Within PBEsol + Boltzmann transport with a constant mean free path, AuCu3-type YIn3 (r2SCAN structure) (remark: not checked against measurements) is found to have a three-axis average of the transverse orbital MR at a field-mean free path product of 100 T nm of 1.9 %, a three-axis average of the transverse orbital MR at a field-mean free path product of 1000 T nm of 40 %, a longitudinal orbital magnetoresistance Δρ/ρ at Bℓ = 100 T nm, averaged over three axes of 1.4 % and a longitudinal orbital magnetoresistance Δρ/ρ at Bℓ = 1000 T nm, averaged over three axes of 23 %.

Within GGA-PBEsol, Ag5 Ba1 [P6/mmm, #191] is found to have a lattice constant a of 5.7503 Å and a lattice parameter c of 4.5452 Å. In experiments on it, a = 5.803, c = 4.612 Å (diffraction).

Within r²SCAN+rVV10, layered hexagonal GaN co-doped with 16.7 cat% Zn and 16.7 cat% Hf, held flat (stress-free, one quasi-random Ga32Zn8Hf8N48 cell) (remark: the same calculation in HSE06 missed its lab check) is found to have a calculated bandgap (counting any defect levels) of 1.38 eV.

the aqueous reaction SiF3-N(SiH3)2 + OH⁻ (Si–N scission, SiN_x cluster model) (3 further explicit waters, etchant at 1 mol/L, associative path) was studied in ωB97M-V/SMD//B3LYP-D4 (remark: this method missed its lab check; ωB97M-V's Si-N barriers are far below those from measured etch rates), where its effective activation Gibbs energy at 25 °C (maximum rise above the lowest preceding minimum, reactants included) equals 85.3 kJ/mol and its log10(k_Eyring/s⁻¹) per bond at 25 °C with 1 mol/L etchant equals -2.1.

Within DD-PBE0 on HSE06 geometries, a C interstitial in α-Al2O3 [R-3c, #167] (charge +1, spin 1/2, about C1 symmetry, nucleus: Al with 5 O at 1.80 to 2.06 Å and 1 C at 1.86 Å, 1.86 Å from the atom with the most spin) (remark: this charge is never the stable one) is found to have a ²⁷Al quadrupolar coupling constant of -19.5 MHz and a spin density integrated over the atom's Voronoi cell of 0.006 electrons.

Within r²SCAN + a Boltzmann size-effect model, Cu2 Hf1 In1 [Fm-3m, #225] ((001) top surface, current along [110], single crystal with fully diffuse surfaces) (remark: not checked against measurements; its bulk resistivity comes from a calculation that missed its lab check) is found to have a ρ(295 K) of a square wire, w = h = 5 nm of 40.5 micro-ohm cm, a ρ(295 K) of a square wire, w = h = 10 nm of 25.9 micro-ohm cm and a ρ(295 K) of a square wire, w = h = 20 nm of 18.8 micro-ohm cm.

Within ωB97M-V/SMD//B3LYP-D4, the first transition state of the Si-N bond-breaking wet-etch reaction of Si(NHSiH3)3-NH2 (SiN_x cluster model) with aqueous OH⁻ (3 further explicit waters, etchant at 1 mol/L, associative path; at this point: Si-O forms) is found to have a Wiberg bond index of the Si–N bond to the leaving group of 0.73, a charge of the central Si in Knizia's intrinsic atomic orbital scheme of 1.71 e, an IAO charge on the leaving N of -1.00 e and a Si-O Wiberg bond order (forming bond) of 0.15.

Al2 Ba1 Ge2 [I4/mmm, #139] (r2SCAN structure) was studied in HSE, where its areal ballistic conductance for transport normal to the (001) plane equals 0.114 ×10¹⁵ S/m², its areal ballistic conductance for transport normal to the (100) plane equals 0.132 ×10¹⁵ S/m², its areal ballistic conductance for transport normal to the (110) plane equals 0.129 ×10¹⁵ S/m², its areal ballistic conductance for transport normal to the (101) plane equals 0.132 ×10¹⁵ S/m² and its areal ballistic conductance for transport normal to the (111) plane equals 0.130 ×10¹⁵ S/m².

interstitial O in amorphous Ga-Zn oxide (Ga:Zn = 1:5) (at a site where it rests at charge 0 as a peroxide ion, with O bonded to Zn at 1.93 Å, Zn at 1.95 Å, and O bonded to Zn at 1.95 Å, Ga at 1.98 Å) was studied in HSE06 (relaxed in HSE06) (remark: a learned potential made the glass; not checked against measurements, and a related check on crystals missed; one site in one model), where its (0/−) CTL below the CBM equals 0.55 eV, its (−/2−) CTL below the CBM equals 1.51 eV, its (0/2−) CTL above the VBM equals 1.50 eV, its (0/−) CTL above the VBM equals 1.98 eV and its (−/2−) CTL above the VBM equals 1.02 eV.

The reaction Mo(CO)6 → Mo(CO)5* + CO on H-terminated Si(100)-(2×1), one H per surface dimer atom (1.18 nm² cell) was studied in optB88-vdW//r²SCAN+rVV10 (remark: r2SCAN+rVV10 missed its lab check on barriers), where its ΔE‡ (from the adsorbed state) equals 1.37 eV and its apparent barrier (transition state vs. separated reactants) equals 0.84 eV.

Within rev-vdW-DF2, the reaction Cu(cod)* → Cu* + cod* on Cu(111) (cod: 1,5-cyclooctadiene) (remark: this method missed its lab check) is found to have an activation energy (Ea) relative to the adsorbed reactant state of 0.90 eV.

The initial uptake of bis(tert-butylimido)bis(dimethylamido)molybdenum after the inhibitor (dimethylamino)trimethylsilane (100 Pa; a full layer wherever it stays) on bare Mo(110) versus amorphous Si3N4 with 4.3 NH2 and 4.3 NH per nm² (precursor at 10 Pa) was studied in transition-state theory on r²SCAN+rVV10 (no better than guessing on published processes) (remark: this method missed its lab check on sticking probabilities; first steps on ideal surfaces, not a film's selectivity; one patch of a glass that a learned potential made; the limits are for a further step that takes 1 s or no time; the slab has a lower form; this approach missed its lab check on selectivity; uptake on Mo(110) may be too low), where its lower limit of log10 r_uptake(Mo(110)) − log10 r_uptake(Si3N4) at 250 °C equals -8.3, its lower limit of log10 r_uptake(Mo(110)) − log10 r_uptake(Si3N4) at 350 °C equals -9.3, its upper end of the range of log10(rate on Mo(110) / rate on Si3N4) for uptake at 250 °C equals -5.9 and its upper end of the range of log10(rate on Mo(110) / rate on Si3N4) for uptake at 350 °C equals -5.1.

The reaction O-H* + HfCp2Me2 → O-Hf(C5H5)Me2* + CpH (HfCp2Me2 = bis(cyclopentadienyl)dimethylhafnium) at a full inhibitor layer of bis(dimethylamino)dimethylsilane (bound by SiMe2(NMe2)2 + H* → SiC4H12N* + C2H7N; 1.7 per nm²), less one molecule per cell, on a-HfO2 (6.7 OH/nm²) (1.19 nm² cell) was studied in HSE06-D3(BJ)//r²SCAN+rVV10 (remark: not checked against measurements; includes a rearrangement of the surface; one patch of a glass that a learned potential made), where its ΔE_rxn (separated reactants → adsorbed products) equals -1.18 eV.

the gas-phase dissociative ionization e⁻ + PH(OMe) → PH + OCH3⁺ (rearranged) + 2 e⁻ was studied in CCSD(T)//ωB97X-D3(BJ) (remark: not checked against measurements), where its thermodynamic threshold (T = 0 K) equals 10.46 eV.

Within rev-vdW-DF2 with HSE06 band edges, a N dopant on an O site in m-ZrO2 (on the 4e site with 3 Zr + 1 O neighbours at a mean 2.21 Å, with the pure elements as reservoirs) (remark: not checked against measurements) is found to have an E_form (EF at midgap) of 4.76 eV and a q minimizing the formation energy E_f(q) at EF = Eg/2 above the VBM of -1 e.

An O atom (neighbours Ga at 1.87 Å (which has 4 O), In at 2.07 Å (5 O), In at 2.13 Å (4 O); 3.26 Å from the defect) at an O vacancy (charge 0; the missing O was bonded to 2 In and 1 Ga; nearest metals In at 1.9 Å, In at 1.9 Å, Ga at 3.0 Å, In at 3.1 Å and Ga at 3.5 Å) in InGaZnO4 with an amorphous structure was studied in LAK on r²SCAN geometries (remark: such values missed their lab check; a learned potential made the glass), where its ¹⁷O NMR quadrupolar coupling parameter C_Q equals 3.89 MHz and its quadrupolar asymmetry parameter ηQ equals 0.56.

SiCl3N(CH3)2 adsorbed on the Si-terminated TaSi2(10-12) surface was studied in rev-vdW-DF2 (remark: this method missed its lab check on binding energies), where its Gibbs adsorption energy within the harmonic approximation at 200 °C and 10 Pa equals 0.65 eV, its Gibbs adsorption energy within the harmonic approximation at 300 °C and 10 Pa equals 0.92 eV and its Gibbs adsorption energy within the harmonic approximation at 400 °C and 10 Pa equals 1.19 eV.

the aqueous cleavage of the Si-O bond of SiF3-OSi(OH)3 (a cluster model of SiO2) by HF (3 further explicit waters, etchant at 1 mol/L, associative path) was studied in LC-ωPBE-D3(BJ)/SMD//B3LYP-D4 (remark: this method missed its lab check), where its Gibbs free energy of association of the separated reactants into the reactant complex at 25 °C equals 20.1 kJ/mol, its free energy of TS1 (Si–F formation with H transfer) relative to the isolated reactants at 25 °C equals 27.0 kJ/mol, its ΔG(INT1, adduct) at 25 °C relative to separated reactants equals -7.6 kJ/mol, its ΔG_TS2 (Si-O bond forming + H transfer, T = 25 °C, relative to the free reactants) equals 23.8 kJ/mol, its second-intermediate free energy referenced to the free reactants (adduct, 25 °C) equals 16.3 kJ/mol and its Gibbs free energy change for forming the third intermediate (adduct) from the isolated reactants at 25 °C equals -4.1 kJ/mol.

the H-transfer step from adsorbed CH2CCCHCHC to the Rh(211) surface, CH2CCCHCHC* → CHCCCHCHC* + H* was studied in rev-vdW-DF2, where its C–H distance in the transition state, breaking bond equals 1.52 Å, its absolute value of the transition-state imaginary frequency, frozen slab equals 865 cm⁻¹, its net adsorbate charge at the transition state from Bader analysis equals -0.87 e and its ZPVE correction to the forward barrier height equals -0.20 eV.

Within r²SCAN ΔSCF on r²SCAN+rVV10 geometries, a C atom (bonded to H, 2 C and Ru, and to Mo of the surface; C-C 1.52 to 1.53 Å, C-Ru 2.12 Å, C-surface Mo 2.29 Å; one of 2 alike) of intact adsorbed (benzene)(1,3-cyclohexadiene)ruthenium on bare Mo(110) (coverage 0.89 per nm²) (remark: its lab check passed, but had no case like this; partly dissociated, with a bond stretched by over 18%) is found to have a C 1s BE (vs. EF, one-point calibration to experiment) of 284.21 eV.

Within r²SCAN + T-matrix, Pd on Si's site in 3C-SiC [F-43m] (charge +2) (remark: not checked against measurements; the defect's scattering is probably a little low; a weak resonance can come from the cell's size) is found to have a frequency of resonant phonon scattering of 4.3 THz.

self-trapped holes (a peroxide at charge +2) in amorphous In-Ga-Zn oxide (In:Ga:Zn = 2:1:1) (on atoms within a few Å of an O site at the top of the valence band, originally bonded to Zn at 1.92 Å, Zn at 1.98 Å, Zn at 2.09 Å, In at 2.13 Å, Fermi level at the conduction band minimum, against the perfect film) was studied in r²SCAN (remark: a learned potential made the glass; not checked against measurements, and a related check on crystals missed; one site in one model; the holes would rather be in the valence band), where its formation energy at charge +2 equals 2.80 eV.

Within ωB97X-D3(BJ), gaseous SiH(NH2)3 is found to have a molecular dipole moment of 1.11 D.

An In atom (bonded to 4 O at 2.11 to 2.36 Å and 1 P at 2.61 Å; 0.1 Å into the amorphous HfO2 from the interface) in a stack of HfO2 on indium-terminated (001) InP was studied in PBEsol ΔSCF on HSE06 geometries (remark: atoms' shifts narrowly missed their lab check; one small model of the interface; includes this model's interface dipole), where its indium 3d binding energy minus its average over the interior of the InP equals -0.15 eV, its initial-state ΔBE(In 3d) vs. mean line in the InP interior equals -0.63 eV and its final-state (relaxation) component of the In 3d chemical shift referenced to the mean peak position inside the InP equals 0.48 eV.